Ta2GaSe2 in R-3m, +1.5% biaxial strain in the (0001) plane by DFT (r2SCAN) => calculated bandgap 0.0 eV
HgO in R3m by AK13 => calculated bandgap 0.0 eV; vs measured: HgO (Pnma): band gap = 2.2 eV (at an unstated temperature)
SbI5 in P-1, at 6 GPa by HSE06+D3(BJ) => calculated bandgap 0.0 eV
zinc arsenide in P3̄m1, constrained to the Zn₃Sb₂ lattice by DFT (LDA) => calculated bandgap 0.0 eV; vs measured: unstrained Zn3As2 (α): band gap = 0.93 eV (298 K)
CsLaSTe in R3m, -2.4% biaxial strain in the (0001) plane by hybrid DFT (HSE06) => calculated bandgap 2.1 eV
Y₂CBrCl in Cm, atomic ordering with Cm symmetry by HSE06+D3 => calculated bandgap 1.7 eV
MgZn₆S₆Se in R3m, under biaxial strain of -2% in the (0001) plane by DFT-PBEsol => calculated bandgap 1.5 eV
TiMoSe2Te2 in P3m1, +2.4% biaxial strain in the (0001) plane, other dimensions held by vdW-DF-cx => calculated bandgap 0.0 eV
Cs2SnBrCl3I2 in Amm2 by hybrid DFT (HSE06) => calculated bandgap 2.2 eV
cadmium oxide in Fm3̄m, -1.5% [001] uniaxial strain by optB88-vdW => calculated bandgap 0.0 eV; vs measured: unstrained CdO (Fm-3m): optical gap = 2.5 eV
intermetallic Sc₃Cu₄ in I4/mmm, +1.6% (001) biaxial strain, out-of-plane dimension fixed by HISS => calculated bandgap 0.0 eV
BiSF in P6₃mc by DD-RSH-CAM => calculated bandgap 2.6 eV
C₇H₇IN₂O in P1̄ by vdW-DF3-opt2 => calculated bandgap 1.9 eV
TiMnTe₄ (titanium manganese telluride) in P3̄m1 by MGGAC => calculated bandgap 0.0 eV
CO in Pnma, at 1 GPa by DD-r²SCANH => calculated bandgap 10.9 eV
intermetallic AuSn₂Bi in P4/mmm by DFT (r2SCAN) => calculated bandgap 0.0 eV
Li₂InICl₂ in I4̄2m by DFT (LDA) => calculated bandgap 2.5 eV
Sn₂H₂Cl₄ in P2₁/c, pressure: 0.5 GPa by hybrid DFT (HSE06) => calculated bandgap 4.3 eV
RbFeGaF₆ (rubidium iron gallium fluoride) in P312, +3.6% [0001]/[11̄00] shear strain by PBE0 (remark: doubtful: the cells may differ in a second way, such as a distortion that only some of them made, so their differences needn't come from the stated change) => calculated bandgap 4.4 eV
Cd₄Bi₃SbO₁₄ in C2/m by rMS-RPBEl => calculated bandgap 0.0 eV
Ba2ZnSeO6 in Fm-3m, +2.4% uniaxial strain along [001], other dimensions held by hybrid DFT (HSE06) => calculated bandgap 1.2 eV
intermetallic Sc₄AgCu₂Zn in R3̄m by rMS-RPBEl => calculated bandgap 0.0 eV
C₆N₆Se₃ in P2₁/m by DD-r²SCANH => calculated bandgap 1.1 eV
intermetallic RhCoNi₂Ag₂ in Cm by HISS => calculated bandgap 0.0 eV